Simulation summary

Calculations on double perovskite Ca3WO6 with DFT (PBE) yield a V/N of 13.2 A^3/atom. In the lab, it shows a volume of 12.91 Å³/atom (diffraction).
With r2SCANh, we obtain for fergusonite LaNbO4 (space group C2/c) a V/N of 13.9 A^3/atom. When LaNbO4 (C2/c) is measured, the volume is 13.85 Å³/atom (diffraction).
With MS2, we obtain for antifluorite Rb2O a V/N of 25.2 A^3/atom. In the lab, it shows a volume of 25.52 Å³/atom (diffraction).
With MACE-MPA-0 (a learned potential that was trained on PBE), at its own relaxed structure and not DFT's, we obtain for C15 LaRu2 a V/N of 19.1 A^3/atom. Measurements on LaRu2 (Fd-3m) find a volume of 19.10 Å³/atom (diffraction).
Calculations on zinc-blende GaSb with r2SCANh yield a V/N of 28.6 A^3/atom.
With rVV10, we obtain for Cl1 In1 S4 Sb2 (space group C2/m, #12) a V/N of 25.1 A^3/atom. In the lab, it shows a volume of 24.32 Å³/atom (293 K, diffraction).
With optB86b-vdW, we obtain for Ag1 Bi1 P2 S6 (space group P-1, #2) a V/N of 21.9 A^3/atom. As measured, Ag1 Bi1 P2 S6 (P-1) has a volume of 21.67 Å³/atom (293 K, diffraction).
Calculations on alpha-Bi2Mo3O12 with RPBE (remark: it relaxed far from the starting structure) yield a V/N of 19.1 A^3/atom. Experimentally, it has a volume of 13.99 Å³/atom (diffraction).
Calculations on perovskite GdMnO3 with B3LYP yield a V/N of 12.0 A^3/atom. Experiment gives it a volume of 11.59 Å³/atom (diffraction).
With OFR2, we obtain for kesterite Cu2ZnSnS4 a V/N of 19.6 A^3/atom. In the lab, it shows a volume of 20.02 Å³/atom (293 K, diffraction).
With HSEsol, we obtain for zinc-blende AlAs (space group F-43m, #216) a V/N of 22.6 A^3/atom. In experiments on AlAs (F-43m), the volume is 22.67 Å³/atom (diffraction).
With B3LYP, we obtain for Hg3 K2 S8 Sn2 (space group Aea2, #41) a V/N of 31.4 A^3/atom. In the lab, it shows a volume of 27.20 Å³/atom (293 K, diffraction).